Within PBEsol ΔSCF, scaled to measurement, hexagonal YSrSi4N7 [P6_3mc] is found to have an energy of Ce³⁺'s lowest 4f-5d absorption of 2.49 eV and an energy of Ce³⁺'s 5d-4f emission of 1.87 eV. monoclinic Sr3H10B2F2 [P2_1/c] was studied in PBEsol ΔSCF, scaled to measurement, where its energy of Ce³⁺'s lowest 4f-5d absorption equals 3.02 eV and its energy of Ce³⁺'s 5d-4f emission equals 2.52 eV. monoclinic BeCa2F6 [C2/c] was studied in PBEsol ΔSCF, scaled to measurement, where its energy of Ce³⁺'s lowest 4f-5d absorption equals 4.37 eV and its energy of Ce³⁺'s 5d-4f emission equals 3.92 eV. Within PBEsol ΔSCF, scaled to measurement, alpha-Sr3P2O8 [R-3m] is found to have an energy of Ce³⁺'s lowest 4f-5d absorption of 4.38 eV and an energy of Ce³⁺'s 5d-4f emission of 3.95 eV.